{"formula": "CoFeAl4", "sg": "P4/mmm", "xc": "hybrid DFT (HSE06)", "remark": "doubtful", "formation energy per atom [eV per atom]": -0.2}
{"formula": "MoAsP", "sg": "Pmc21", "case": "1/1 SL", "xc": "hybrid DFT (HSE06)", "formation energy per atom [eV per atom]": -0.4}
{"formula": "wolframite-type MgMoO4", "experiment": "MgMoO4 (C2/m): formation enthalpy -1400.8 kJ/mol (298 K)", "xc": "DFT (r2SCAN)", "formation energy per atom [eV per atom]": -2.5}
{"formula": "Y3ZrIr2Rh2", "sg": "P4mm", "case": "2/2 SL", "xc": "DFT (PBEsol)", "formation energy per atom [eV per atom]": -0.8}
{"formula": "VFeNiPt", "sg": "P4/mmm", "case": "1/1 SL", "xc": "rSCAN", "remark": "doubtful: it includes the strain energy of another functional's geometry", "formation energy per atom [eV per atom]": -0.3}
{"formula": "Hf2Ru2SiGe", "sg": "P-6m2", "case": "2/2 SL", "xc": "MS-B86bl", "formation energy per atom [eV per atom]": -0.6}
{"formula": "chalcopyrite ZnSiAs2", "experiment": "formation enthalpy -92.9 kJ/mol", "xc": "DFT (LDA)", "remark": "doubtful: it includes the strain energy of another functional's geometry", "formation energy per atom [eV per atom]": -0.2}
{"formula": "Mg2Cd2CoCu3", "sg": "P4/mmm", "case": "2/2 SL", "xc": "DFT (r2SCAN)", "remark": "doubtful", "formation energy per atom [eV per atom]": 0.1}
{"formula": "Co2TiSi2", "sg": "I4/mmm", "xc": "DFT (r2SCAN)", "formation energy per atom [eV per atom]": -0.6}
{"formula": "Ni2Pd2Si", "sg": "Cmmm", "case": "1 + 1 superlattice", "xc": "PET-OMat-S (machine-learned potential)", "formation energy per atom [eV per atom]": -0.3}
{"formula": "Mg5Cd5Y2", "sg": "Pmma", "case": "2/2 SL", "xc": "PET-OMat-S (machine-learned potential)", "formation energy per atom [eV per atom]": -0.2}
{"formula": "ZrMnZn3Hg", "sg": "R3m", "xc": "DFT (PBEsol)", "formation energy per atom [eV per atom]": 0.0}
{"formula": "Ca2AgMg", "sg": "P21/m", "xc": "DFT (r2SCAN)", "formation energy per atom [eV per atom]": -0.2}
{"formula": "SrLaCo", "sg": "Cmcm", "xc": "DFT (r2SCAN)", "formation energy per atom [eV per atom]": 0.1}
{"formula": "Cu3In", "sg": "P63/mmc", "xc": "SCAN+rVV10", "remark": "doubtful: it includes the strain energy of another functional's geometry", "formation energy per atom [eV per atom]": 0.0}
{"formula": "IrGe", "sg": "Pnma", "experiment": "formation enthalpy -66.21 kJ/mol (direct synthesis calorimetry)", "xc": "MS-B86bl", "remark": "doubtful: it includes the strain energy of another functional's geometry", "formation energy per atom [eV per atom]": -0.3}
{"formula": "Ta5V5Cu2", "sg": "Pmmm", "case": "1/1 SL", "xc": "DFT (PBEsol)", "formation energy per atom [eV per atom]": 0.1}
{"formula": "stannite Cu2CdGeSe4", "sg": "I-42m", "xc": "PET-OMAD-S (machine-learned potential)", "formation energy per atom [eV per atom]": -0.3}
{"formula": "Pb2H2O2ClBr", "sg": "P3m1", "xc": "DFT (PBEsol)", "formation energy per atom [eV per atom]": -1.1}
{"formula": "Zr8Cu2AsP", "sg": "P4/m", "case": "2/2 SL", "xc": "MS-B86bl", "remark": "doubtful: it includes the strain energy of another functional's geometry", "formation energy per atom [eV per atom]": -0.6}
{"formula": "CaAu2Sn2", "sg": "C2/m", "xc": "RPA@r²SCAN", "formation energy per atom [eV per atom]": -0.4}
{"formula": "ZrTiSSe3", "sg": "Cm", "xc": "HSE06+D3(BJ)", "formation energy per atom [eV per atom]": -1.5}
{"formula": "VAu2", "sg": "C2/m", "xc": "PET-OMAD-S (machine-learned potential)", "formation energy per atom [eV per atom]": 0.0}
{"formula": "CuGeAsTe", "sg": "R3m", "xc": "PET-OMat-S (machine-learned potential)", "formation energy per atom [eV per atom]": 0.0}
{"formula": "HfZrI4Cl2", "sg": "C2", "case": "1/1 SL", "xc": "optPBE-vdW", "remark": "doubtful: it includes the strain energy of another functional's geometry", "formation energy per atom [eV per atom]": -1.5}
{"formula": "TaTiIr2Rh2Zn2", "sg": "P-4m2", "case": "1/1 SL", "xc": "DFT (r2SCAN)", "formation energy per atom [eV per atom]": -0.7}
{"formula": "ZrCuSi", "sg": "Pnma", "xc": "TM", "remark": "doubtful: it includes the strain energy of another functional's geometry", "formation energy per atom [eV per atom]": -0.8}
{"formula": "SrCaMg4In2O2", "sg": "P4/mmm", "case": "1/1 SL", "xc": "AM05", "remark": "doubtful: it includes the strain energy of another functional's geometry", "formation energy per atom [eV per atom]": -1.1}
{"formula": "Y2Pt4PbGe", "sg": "P-3m1", "case": "1/1 SL", "xc": "PET-OMat-S (machine-learned potential)", "formation energy per atom [eV per atom]": -0.9}
{"formula": "CdZn2BiSb", "sg": "P-3m1", "case": "2 + 2 superlattice", "xc": "DFT (r2SCAN)", "formation energy per atom [eV per atom]": 0.0}
{"formula": "CeAuSbBi", "sg": "Pmm2", "xc": "PBEsol+D3(BJ)", "remark": "doubtful: it includes the strain energy of another functional's geometry", "formation energy per atom [eV per atom]": -0.6}
{"formula": "CdY3Al2", "sg": "P4/mmm", "xc": "r²SCAN+SOC", "formation energy per atom [eV per atom]": -0.5}